formula; symmetry; case; method; result; measured
SnGeO₄; P2₁/c; biaxial ε_∥ = +1.6%, (001) plane; PET-MAD-S 1.6 (machine-learned potential); "energy relative to the unstrained cell 7.132 meV/atom; mean in-plane stress, positive in tension 7.064 GPa"; -
cerussite (PbCO₃); -; biaxial ε_∥ = -1%, (001) plane; r2SCAN+rVV10; volume 12.8 Å³/atom; unstrained PbCO3 (Pnma): volume 13.54 Å³/atom (diffraction)
NiCuAl₂; P4/mmm; biaxial ε_∥ = +1%, (100) plane; DFT (PBE); volume 12.8 Å³/atom; -
ScBN2; Cm; -1% biaxial strain in the (001) plane; DFT (PBE); volume 9.7 Å³/atom; -